Calculations on Ba2SrSi6N2O12 (P3) (at 6 GPa) with PBEsol yield an effective mass of electrons of 0.50 m₀.

With PBEsol, we obtain for CoNi7SiGe7 (Cm) (+2.25% biaxial strain in the (100) plane, other dimensions held) an E_strained − E_unstrained of 12.43 meV per atom and a mean in-plane normal stress in the tension-positive convention of 6.665 GPa.

With LAK, we obtain for SnO2 (Fd-3m) a V/N of 29.2 Å3/atom. Measurements on SnO2 (P42/mnm) find a volume of 11.91 Å³/atom (diffraction).

With PBEsol, we obtain for In3Ga2AlAs6 (P3m1) a V/N of 25.4 Å3/atom.